formula  space group  system  method  result  experiment
Ga₄Te₂SeS  P3m1  -  PBE+D3(BJ)  cell parameter a 3.906 Å; c-axis length 16.00 Å  -
CsCoCl3  P63/mmc  -  PBE  cell parameter a 7.394 Å; c-axis length 5.939 Å  a = 7.202, c = 6.032 Å (diffraction)
HfZr₄N₅  I4/m  carbon incorporated on the nitrogen sublattice (C_{N}) (next to 2 Hf and 4 Zr), 1 in 20  PBE  cell parameter a 7.261 Å; c-axis length 4.586 Å; mean dopant-site bond length (CN = 6) 2.277 Å; change in average atomic volume 0.407 %  -
TaW3S4Se4  P3m1  Sc substituting for W (site 1 of 3), 1 in 9  PBE+D3(BJ)  cell parameter a 3.283 Å; c-axis length 24.75 Å; mean dopant-site bond length (CN = 6) 2.612 Å; change in average atomic volume 1.609 %  -
In₈TeSSe₆  Cm  zinc incorporated on the indium sublattice (Zn_{In}) (site 4 of 8), 6.25% Zn  r2SCAN+D3(BJ)  cell parameter a 33.94 Å; b-axis lattice constant 4.048 Å; c-axis length 7.002 Å; mean dopant-site bond length (CN = 4) 2.515 Å; change in average atomic volume -1.973 %  -
W₃MoO₁₂  Amm2  -  PBEsol  cell parameter a 5.296 Å; b-axis lattice constant 10.59 Å; c-axis length 7.896 Å  -
WMoN₂  P3m1  phosphorus incorporated on the nitrogen sublattice (P_{N}) (next to 1 Mo and 3 W), 1 in 18  PBEsol  cell parameter a 2.941 Å; c-axis length 6.279 Å; mean dopant-site bond length (CN = 4) 2.416 Å; change in average atomic volume 1.975 %  -
Hf₄Sn₂SiGeO₁₆  Pmmm  -  PBE  cell parameter a 6.264 Å; b-axis lattice constant 6.706 Å; c-axis length 6.737 Å; density 7.675 g/cm³; nearest-neighbor distance averaged over all atoms 1.962 Å; mean separation ⟨d⟩ between tin and its 6 closest neighbors 2.090 Å  -
LiCoO₂ (lithium cobaltate)  P4/mmm  -  PBE  cell parameter a 2.943 Å; c-axis length 3.777 Å; density 4.970 g/cm³; nearest-neighbor distance averaged over all atoms 1.888 Å; smallest interatomic separation 1.888 Å  LiCoO2 (R-3m): density 5010 kg/m³ (298 K)
GaAl5N6  P3m1  Ge substituting for Al (site 3 of 5), 1 in 20  PBEsol  cell parameter a 3.135 Å; c-axis length 15.13 Å; mean dopant-site bond length (CN = 4) 1.967 Å; change in average atomic volume 1.126 %  -
W₄Se₇Te  P3m1  antimony incorporated on the selenium sublattice (Sb_{Se}) (site 2 of 7), 1 in 21  PBE+D3(BJ)  cell parameter a 3.306 Å; c-axis length 25.95 Å; mean dopant-site bond length (CN = 3) 2.756 Å; change in average atomic volume 0.449 %  -
InGaS₂  Pmn2₁  phosphorus incorporated on the sulfur sublattice (P_{S}) (next to 2 Ga and 1 In), 1 in 16  PBEsol  cell parameter a 3.778 Å; b-axis lattice constant 4.353 Å; c-axis length 10.21 Å; mean dopant-site bond length (CN = 3) 2.428 Å; change in average atomic volume -1.765 %  -